According to GGA-PBEsol, V2C [P-3m1] has an intrinsic resistivity at 300 K of 29.9 μΩ·cm.
According to r²SCAN, cubic RhIrP [F-43m] has an intrinsic resistivity at 300 K of 3.7 μΩ·cm.
According to r²SCAN, cubic Li2PtP [F-43m] has an intrinsic resistivity at 300 K of 47.3 μΩ·cm.
At the r²SCAN level, fluorite-type lutetium dihydride shows an intrinsic resistivity at 300 K of 13.6 μΩ·cm. As measured, LuH2 (Fm-3m) has a resistivity of 9.3 μΩ cm (cubic fluorite, 295 K, four-probe resistivity).
At the r²SCAN level, rhombohedral Sr4Pt4SiP3 [R3] shows an intrinsic resistivity at 300 K of 207.1 μΩ·cm.
According to r²SCAN, B33 HfPt [Cmcm] has an intrinsic resistivity at 300 K of 19.9 μΩ·cm.
At the GGA-PBEsol level, tetragonal Zr2OsN2 [I4/mmm] shows an intrinsic resistivity at 300 K of 42.3 μΩ·cm.
According to GGA-PBEsol, orthorhombic ThGe2 (thorium digermanide) [Cmmm] has an intrinsic resistivity at 300 K of 40.5 μΩ·cm.
According to GGA-PBEsol, tetragonal TiSiAs [P4/nmm] has an intrinsic resistivity at 300 K of 19.5 μΩ·cm.
According to GGA-PBEsol, LiTcGa2 [I4/mmm] has an intrinsic resistivity at 300 K of 27.6 μΩ·cm.
At the GGA-PBEsol level, tetragonal ZrCuSiAs [P4/nmm] shows an intrinsic resistivity at 300 K of 18.0 μΩ·cm.
At the r²SCAN level, TaBeB [P-6m2] shows an intrinsic resistivity at 300 K of 15.3 μΩ·cm.
At the r²SCAN level, cubic Y3CdO [Pm-3m] shows an intrinsic resistivity at 300 K of 26.1 μΩ·cm.
At the r²SCAN level, hexagonal Zr2SbP [P6_3/mmc] shows an intrinsic resistivity at 300 K of 30.2 μΩ·cm.
According to r²SCAN, rhombohedral Y2CCl [R-3m] has an intrinsic resistivity at 300 K of 35.0 μΩ·cm.
At the GGA-PBEsol level, rhombohedral Ca2Pd3Ge [R-3m] shows an intrinsic resistivity at 300 K of 12.8 μΩ·cm.
According to r²SCAN, cubic MgTiRh2 [Fm-3m] has an intrinsic resistivity at 300 K of 13.7 μΩ·cm.
According to r²SCAN, Zr2GeAsTe2 [P-4m2] has an intrinsic resistivity at 300 K of 19.8 μΩ·cm.
According to GGA-PBEsol, D1a WNi4 has an intrinsic resistivity at 300 K of 26.6 μΩ·cm.
At the GGA-PBEsol level, Ti3InC2 [R3m] shows an intrinsic resistivity at 300 K of 13.5 μΩ·cm.
At the r²SCAN level, AlB2-type yttrium diboride shows an intrinsic resistivity at 300 K of 14.6 μΩ·cm. As measured, it has a resistivity of 39 μΩ cm (298 K).
At the r²SCAN level, hexagonal CaIn2 [P6_3/mmc] shows an intrinsic resistivity at 300 K of 31.9 μΩ·cm.
At the r²SCAN level, orthorhombic LaCoNiAl5 [Imm2] shows an intrinsic resistivity at 300 K of 16.8 μΩ·cm.
At the GGA-PBEsol level, tetragonal LuCu2Ge2 [I4/mmm] shows an intrinsic resistivity at 300 K of 13.2 μΩ·cm.